Computed values

| crystal | symmetry | system | functional | calculated smallest direct gap [eV] | experiment |
|---|---|---|---|---|---|
| Cs3IBr2 | P-6m2 | - | GW (G0W0@PBE) | 5.980 | - |
| Cd2HgF6 | P-3m1 | +1.5% biaxial strain in the (0001) plane | HSE06@PBE | 3.972 | - |
| CsRbSnBr6 | F-43m | on the lattice of CsRbSnI6 | HSE | 2.799 | - |
| In4TeSe2S | Fmm2 | -3% biaxial strain in the (001) plane | HSE | 0.201 | - |
| LaPb2TaO6 | C2/m | +2.4% biaxial strain in the (001) plane | LAK | 2.499 | - |
| Cd2Bi2S4IBr | Cm | +2.4% biaxial strain in the (001) plane | GGA-PBEsol | 1.600 | - |
| Sc2Al3BN6 | P3m1 | on the lattice of Ga2Al3BN6 | HSE | 3.302 | - |
| Hf2ZrS3Se3 | P3m1 | +0.75% biaxial strain in the (0001) plane | r²SCANh | 1.932 | - |
| alpha-PbO | P4/nmm | - | HSE | 3.223 | smallest direct gap 2.84 eV (300 K, optical absorption) |
| Sr2TiSnO6 | P4/m | on the lattice of Sr2HfSnO6 | PW91 | 2.357 | - |
| AlIn2GaN4 | Cm | - | PBE0@PBE | 2.327 | - |
| RbMnSb | P4/nmm | on the lattice of CsMnSb | GGA-PBE | 0.829 | - |
| B1 lithium bromide | - | - | PBEsol0 | 6.851 | band gap 7.6 eV (rock salt, mostly low-temperature values) |
| GaS | - | sheet, +3% biaxial strain in its plane | PBE0@PBE | 3.377 | - |
| Na2SiO3 (disodium metasilicate) | Cmc2_1 | +2.4% biaxial strain in the (010) plane, other dimensions held | HSE06@PBE | 5.732 | - |
| InGaP2 | P3m1 | - | HSE06+D3(BJ) | 1.505 | Ga0.5In0.5P (alloy, F-43m): band gap 1.98 eV |
| Ba2HfTiO6 | P4/mmm | at 8 GPa | GGA-PBE | 2.507 | - |
| rhombohedral lanthanum aluminium oxide | R-3c | +1% biaxial strain in the (11-20) plane | GGA-PBEsol | 3.579 | unstrained LaAlO3 (R-3c): band gap 5.6 eV (single crystal, optical measurement) |
| AlBP2 | Pmm2 | - | rev-vdW-DF2 | 0.641 | - |
| Mg2GeSiN4 | Pc | +3.6% uniaxial strain along [100], other dimensions held | GGA-PBE | 3.449 | - |
| WZ gallium monoarsenide | - | - | HSE06@PBE | 1.255 | GaAs (zincblende, F-43m): band gap 1.42 eV (300 K, spectroscopic ellipsometry) |
| fluorite-type silicon(IV) oxide | - | - | LAK | 2.897 | SiO2 (P42/mnm): optical gap 8.75 eV (single crystal, 290 K, optical absorption threshold) |
| YAlO3 | R-3c | +1.5% uniaxial strain along [0001], other dimensions held | GGA-PBE | 5.134 | - |
| LiBiO2 | R-3m | - | GGA-PBEsol | 1.339 | - |